DFT results

Calculations on N4TaW3 in Pmm2 with r2SCAN+D3(BJ)-ATM+SOC yield an average DOS within approximately ±0.4 eV of the Fermi level of 0.442 states/eV per atom.
With MACE-MPA-0+D3(BJ) (machine-learned potential), we obtain for a neutral missing Ru atom in FeP4Ru in P2/m (24-atom cell, from the pure elements) a formation energy E_f of 3.55 eV.
With r2SCAN+rVV10, we obtain for Ti replacing In in A15 InNb3 (1 in 8) a substitution energy of -0.27 eV.
Calculations on Sb substituting for Te (site 4 of 6) in Ge3Bi2Te6 in Cm (1 in 18) with r2SCAN+rVV10 yield a substitution energy of 0.44 eV.
Experiment gives BiInSe3 (alloy, R-3m) a band gap of 0.85 eV (film, optical). Calculations on a BiInSe3(100) slab in Pnma (14.7 Å film) with mTASK yield a calculated E_gap of 1.86 eV.
With PBEsol+D3(BJ), we obtain for an AlAsCa2Ge(010) slab in P21/m (16.9 Å film) an IP of 3.70 eV.
Calculations on a Ca3In3Sn2(010) slab in Cmcm (11.6 Å film) with DFT (r2SCAN) yield an electron work function of 3.09 eV.
Calculations on CaS2Se2Sr in Pnc2 with SevenNet-l3i5 (machine-learned potential) yield a bulk modulus B of 44 GPa.
Calculations on a neutral K interstitial in CsK2Cu3Sb2 in R-3m (32-atom cell) with optB88-vdW yield a calculated largest energy gap near the Fermi level of 0.648 eV and a calculated E_gap (HOMO-LUMO) of 0.000 eV.
Calculations on a chalcopyrite GaInSb2(110) slab (8.9 Å film) with r2SCAN+rVV10 (remark: doubtful: it includes the strain energy of another functional's geometry) yield a surface formation energy of 0.60 J/m².
Calculations on a neutral missing Ir atom (8-fold site) in Ir2MgSn2 in Pmmn (30-atom cell, from the pure elements) with DFT (PBEsol) yield a formation energy E_f of 0.82 eV.
With vdW-DF-cx, we obtain for an AlAsO4(100) slab in Cmmm (9.0 Å film) an electron work function of 7.63 eV.
With DFT (PBEsol), we obtain for Mo replacing Fe in FeMn in P-6m2 (1 in 18) a substitution energy of 0.91 eV.
Calculations on CaRb2SSe3Zn2 in Cm with SevenNet-0 (machine-learned potential) yield a bulk modulus B of 23 GPa.
Calculations on Fe3NNi in Pm-3m with sX-LDA (remark: doubtful: the cells may be in different spin or electronic states, so their differences needn't come from the stated change) yield a largest on-site spin moment of 3.617 μ_B.
Calculations on neutral antisite Zn on the Cd sublattice (site 2 of 3) in Cd3MgO6Zn2 in Pm (24-atom cell) with HISS yield a calculated largest energy gap near the Fermi level of 2.579 eV and a calculated E_gap (HOMO-LUMO) of 2.579 eV.
Calculations on Ag substituting for Cu in Cu2SiTe4 in P-42m (1 in 8) with PET-MAD-S 1.6 (machine-learned potential) yield a substitution energy of 0.16 eV.
Calculations on IrMoO6Ru in P3m1 with DFT (PBEsol) (remark: without LO-TO splitting) yield a maximum zone-center phonon frequency (no LO-TO splitting) of 601 1/cm.
With r2SCAN+D3(BJ)-ATM, we obtain for a two-dimensional structure of HfPtSe6Sn in Cm (2 layers) a cleavage energy Ecl of 0.28 J/m².
Calculations on Cr3MoTi2V10 in Pmmm with HISS yield a calculated E_gap of 0.00 eV.
Calculations on a neutral missing Nb atom in Mo2NbW in P4/mmm (32-atom cell) with DFT (r2SCAN) yield an average DOS within approximately ±0.4 eV of the Fermi level of 0.621 states/eV per atom.
With optPBE-vdW, we obtain for MnZn5Zr6 in Immm an average DOS within approximately ±0.4 eV of the Fermi level of 0.586 states/eV per atom.
Calculations on the (110) surface of BeTlCl3 in C2/m (13.5 Å film) with r2SCAN+SOC (remark: doubtful: it includes the strain energy of another functional's geometry) yield a surface formation energy of 0.11 J/m².
With DFT (r2SCAN), we obtain for neutral antisite Y on the Cu sublattice in Cr4Cu3O12Y in Im-3 (40-atom cell) (remark: doubtful) an average DOS within approximately ±0.4 eV of the Fermi level of 0.298 states/eV per atom, a spin polarization near the Fermi level of 87.34 %, a net spin magnetization integrated over the cell of 14 μ_B and a largest on-site spin moment of 2.021 μ_B.